Simulation summary

the tantalum ruthenium nitride TaRuN₂ (P6̄m2) was studied in GGA-PBEsol, where its ρ equals 12.41 g/cm³, its average nearest-neighbour interatomic distance equals 2.166 angstrom, its a equals 2.918 angstrom, its c-axis lattice parameter equals 5.627 angstrom and its average Ru-site bond length (6 nearest neighbors) equals 2.256 angstrom.
the gallium niobium carbide GaNbC₂ (R3m) was studied in GGA-PBE, where its ρ equals 5.612 g/cm³, its average nearest-neighbour interatomic distance equals 2.026 angstrom, its a equals 3.434 angstrom, its c-axis lattice parameter equals 16.22 angstrom and its average Nb-site bond length (4 nearest neighbors) equals 2.058 angstrom.
the yttrium zinc oxide Y₂ZnO₄ (R3m) was studied in GGA-PBE, where its ρ equals 4.939 g/cm³, its average nearest-neighbour interatomic distance equals 2.120 angstrom, its a equals 3.658 angstrom, its c-axis lattice parameter equals 26.74 angstrom and its mean first-shell distance at the Y site equals 2.264 angstrom.
Within GGA-PBEsol, rock-salt cesium fluoride (under biaxial strain of +4.5% in the (001) plane) is found to have a ρ of 4.465 g/cm³, an average nearest-neighbour interatomic distance of 2.913 angstrom, a d_min(F–first shell) of 2.913 angstrom, a first-shell F bond distance (max.) of 3.114 angstrom and a lattice strain Δd/d_0 of the (001) planes of -2.204 %. In the lab, unstrained CsF (NaCl structure, Fm-3m) shows a density of 4.627 g/cm³.
Within GGA-PBEsol, the platinum selenide PtSe (Fm3̄m) is found to have a ρ of 12.87 g/cm³, an average nearest-neighbour interatomic distance of 2.605 angstrom, an a of 5.210 angstrom and an average Pt-site bond length (6 nearest neighbors) of 2.605 angstrom.
Within r²SCAN, NaAlSTe (Pmm2) is found to have a ρ of 3.097 g/cm³, an average nearest-neighbour interatomic distance of 2.496 angstrom, an a of 3.874 angstrom, a b-axis length of 4.194 angstrom, a c-axis lattice parameter of 6.918 angstrom and an average Na-site bond length (4 nearest neighbors) of 2.883 angstrom.
the niobium zirconium titanium silicide NbZrTi₂Si₄ (Pmmm) was studied in GGA-PBEsol, where its ρ equals 5.304 g/cm³, its average nearest-neighbour interatomic distance equals 2.597 angstrom, its a equals 3.632 angstrom, its b-axis length equals 4.455 angstrom, its c-axis lattice parameter equals 7.589 angstrom and its average Nb-site bond length (12 nearest neighbors) equals 2.847 angstrom.
BN (boron nitride) (Fmm2) was studied in rev-vdW-DF2, where its ρ equals 2.303 g/cm³, its average nearest-neighbour interatomic distance equals 1.449 angstrom, its a equals 2.512 angstrom, its b-axis length equals 6.558 angstrom, its c-axis lattice parameter equals 4.344 angstrom and its min. NN distance for B equals 1.449 angstrom. Experimentally, BN (cubic (c-BN), F-43m) has a density of 3.49 g/cm³.
rhombohedral Sb (R-3m) was studied in GGA-PBE, where its ρ equals 6.364 g/cm³, its average nearest-neighbour interatomic distance equals 2.954 angstrom, its a equals 4.379 angstrom, its c-axis lattice parameter equals 11.48 angstrom and its average Sb-site bond length (3 nearest neighbors) equals 2.954 angstrom. As measured, it has a density of 6.62 g/cm³ (trigonal, 293 K) and a = 4.301 Å (A7 (Sb-I), 4 K, X-ray diffraction).
Pb₂SnGeS₆ (Amm2) was studied in GGA-PBEsol, where its ρ equals 4.827 g/cm³, its average nearest-neighbour interatomic distance equals 2.390 angstrom, its a equals 7.382 angstrom, its b-axis length equals 6.972 angstrom, its c-axis lattice parameter equals 10.67 angstrom and its average Ge-site bond length (4 nearest neighbors) equals 2.239 angstrom.
TiGeO₄ (Cmmm) was studied in GGA-PBEsol, where its ρ equals 5.121 g/cm³, its average nearest-neighbour interatomic distance equals 1.916 angstrom, its a equals 6.409 angstrom, its b-axis length equals 6.440 angstrom, its c-axis lattice parameter equals 2.899 angstrom and its average Ti-site bond length (6 nearest neighbors) equals 1.951 angstrom.
Within GGA-PBEsol, the cadmium zinc aluminum oxide CdZn₂Al₂O₆ (R3m) is found to have a ρ of 5.336 g/cm³, an average nearest-neighbour interatomic distance of 1.948 angstrom, an a of 3.143 angstrom, a c-axis lattice parameter of 42.91 angstrom and a mean first-shell distance at the Al site of 1.947 angstrom.
Within GGA-PBEsol, wurtzite gallium phosphide (P6₃mc) is found to have a ρ of 4.165 g/cm³, an average nearest-neighbour interatomic distance of 2.351 angstrom, an a of 3.832 angstrom, a c-axis lattice parameter of 6.315 angstrom and an average P-site bond length (4 nearest neighbors) of 2.354 angstrom. As measured, GaP (P63mc) has a = 3.842, c = 6.335 Å (nanostructure, synchrotron X-ray diffraction). As measured, GaP (cubic -43m, F-43m) has a density of 4130 kg/m³.
Within PBE+D3(BJ), Sb4S3Te3 (R3m) is found to have a ρ of 5.894 g/cm³, an average nearest-neighbour interatomic distance of 2.873 angstrom, an a of 4.074 angstrom, a c-axis lattice parameter of 56.79 angstrom and an average Sb-site bond length (6 nearest neighbors) of 2.893 angstrom.
Within r²SCAN, PbSc₂B₂Se₇ (R32) is found to have a ρ of 3.526 g/cm³, an average nearest-neighbour interatomic distance of 2.167 angstrom, an a of 6.562 angstrom, a c-axis lattice parameter of 33.02 angstrom and a mean first-shell distance at the Se site of 2.073 angstrom.
Within GGA-PBEsol, NiAgCu (I4mm) (at 3 GPa) is found to have a ρ of 10.17 g/cm³, an average nearest-neighbour interatomic distance of 2.491 angstrom and an average Ni-site bond length (12 nearest neighbors) of 2.584 angstrom.
Within rev-vdW-DF2, the tin lead oxide SnPbO₂ (Cm) is found to have a ρ of 7.982 g/cm³, an average nearest-neighbour interatomic distance of 2.186 angstrom, an a of 5.103 angstrom, a b-axis length of 4.816 angstrom, a c-axis lattice parameter of 12.12 angstrom and a conventional unit cell angle β of 90.05 deg.
Within GGA-PBE, Ge2SnN4 (R3m) is found to have a ρ of 6.649 g/cm³, an average nearest-neighbour interatomic distance of 2.003 angstrom, an a of 6.068 angstrom, a c-axis lattice parameter of 15.04 angstrom and a mean first-shell distance at the Sn site of 2.111 angstrom.
t-selenium (at 1.5 gigapascals) was studied in PBE+D3(BJ), where its ρ equals 5.660 g/cm³, its average nearest-neighbour interatomic distance equals 2.456 angstrom and its min. NN distance for Se equals 2.456 angstrom. In the lab, Se (α, blue, hexagonal, P3121) at ambient pressure shows a density of 4.79 g/cm³ (293 K).
Within rev-vdW-DF2, PbSe (lead selenide) (Cmcm) is found to have a ρ of 8.286 g/cm³, an average nearest-neighbour interatomic distance of 2.846 angstrom, an a of 4.281 angstrom, a b-axis length of 11.98 angstrom, a c-axis lattice parameter of 4.472 angstrom and an average Pb-site bond length (5 nearest neighbors) of 3.046 angstrom. In the lab, PbSe (cubic, Fm-3m) shows a density of 8.15 g/cm³.
Within GGA-PBEsol, CaNd2FeO6 (R-3) is found to have a ρ of 6.452 g/cm³, an average nearest-neighbour interatomic distance of 2.011 angstrom, an a of 5.747 angstrom, a c-axis lattice parameter of 12.97 angstrom and an average Nd-site bond length (6 nearest neighbors) of 2.391 angstrom.
Within GGA-PBEsol, intermetallic MoRh (P4/mmm) is found to have a ρ of 11.59 g/cm³, an average nearest-neighbour interatomic distance of 2.712 angstrom, an a of 2.712 angstrom, a c-axis lattice parameter of 3.876 angstrom and an average Rh-site bond length (14 nearest neighbors) of 2.880 angstrom.
intermetallic MnFePtNi₅ (Pmm2) was studied in GGA-PBEsol, where its ρ equals 10.92 g/cm³, its average nearest-neighbour interatomic distance equals 2.481 angstrom, its a equals 3.576 angstrom, its b-axis length equals 3.577 angstrom, its c-axis lattice parameter equals 7.127 angstrom and its average Pt-site bond length (12 nearest neighbors) equals 2.560 angstrom.
Within GGA-PBEsol, In₂O (indium suboxide) (Pn3̄m) (remark: doubtful) is found to have a ρ of 6.412 g/cm³. In experiments on In2O (phase not stated), the density is 6.99 g/cm³.